## BaAgI3 [C2/m], (001) surface, 5.1 Å film
PBEsol results
electron affinity: 2.83 eV

## Ga3Al5N7P [P3m1]
r2SCAN results
lattice constant a: 3.209 Å
lattice constant c: 21.06 Å

## barium thioaluminate, (100) thin film, with a thickness of about 8 Å, orientation given in the ordered crystal's own axes
optB88-vdW results
ionization energy: 6.49 eV

## tetragonal AlAu2CaGa [P4/nmm, no. 129], neutral V(Ga), 30-site supercell, all Δμ = 0 relative to the elemental phases
SevenNet-0 (machine-learned potential) results
defect formation energy: 0.88 eV

## orthorhombic scandium phosphate [Cmcm, no. 63]
DD-RSH-CAM results
computed band gap: 7.75 eV
experimental value: ScPO4 (I41/amd): optical gap 7.0 eV (single crystal, excitonic)

## monoclinic CaPdPt8Sr2 [C2/m, no. 12], neutral V(Pt) (7-fold site), periodic cell with 36 atoms
vdW-DF2 results
density of states within about 0.4 eV of the Fermi level: 0.612 states/eV per atom

## tetragonal AlZn(110) slab [P4/mmm, no. 123], film thickness 7.9 Å
HSE06 results
work function: 4.54 eV

## triclinic As2Ba6Pt [P-1, no. 2], Pd(Pt), 1/4 substitution
r2SCAN results
substitution energy: 0.80 eV